Simulation summary

[DFT (PBE)] trigonal ReSeTe (space group No. 164) (remark: doubtful: it includes the strain energy of another functional's geometry): ΔH_f = 0.18 eV per atom
[DFT (PBEsol)] rhombohedral W₃MoO₁₂ (space group No. 148) (remark: doubtful: it includes the strain energy of another functional's geometry): ΔH_f = -2.10 eV per atom
[DFT (PBE)] trigonal TiPtSe₄ (space group No. 164) (remark: doubtful: it includes the strain energy of another functional's geometry): ΔH_f = -0.71 eV per atom
[DFT (PBE)] Pb2F2ClBr (space group P4mm): ΔH_f = -1.76 eV per atom
[rev-vdW-DF2] rhombohedral SnGeSb₂Te₅ (space group No. 160): ΔH_f = -0.14 eV per atom
[PBE+D3(BJ)] β-NaS (space group No. 194): ΔH_f = -0.98 eV per atom [measured: formation enthalpy -398 kJ/mol for Na2S2 (powder, 298.15 K, experimental value quoted from the National Bureau of Standards tables)]
[DFT (PBE)] orthorhombic Ag₅CuSn₂ (space group No. 25) (remark: doubtful: it includes the strain energy of another functional's geometry): ΔH_f = 0.05 eV per atom
[DFT (PBEsol)] tetragonal HfWO₅ (space group No. 107) (remark: doubtful: it includes the strain energy of another functional's geometry): ΔH_f = -2.56 eV per atom
[SevenNet-0 (machine-learned potential)] rhombohedral YSc₄N₅ (space group No. 166): ΔH_f = -1.88 eV per atom
[DFT (PBEsol)] monoclinic Ni₂AuCuSn₄ (space group No. 10): ΔH_f = -0.23 eV per atom
[DFT (LDA)] Ir2Ni6TiSi3 (space group Pm) (remark: doubtful: it includes the strain energy of another functional's geometry): ΔH_f = -0.59 eV per atom
[DFT (PBE)] rhombohedral In₄NP₂As (space group No. 160): ΔH_f = -0.02 eV per atom
[DFT (r2SCAN)] Hf3Si3N8 (space group P-6): ΔH_f = -1.32 eV per atom
[DFT (PBEsol)] hexagonal SmNd (space group No. 194): ΔH_f = 0.04 eV per atom
[DFT (PBE)] Ga2AlB3N6 (space group P3m1) (remark: doubtful: it includes the strain energy of another functional's geometry): ΔH_f = -0.39 eV per atom
[rev-vdW-DF2] trigonal Re₂SSe₂Te (space group No. 156): ΔH_f = -0.07 eV per atom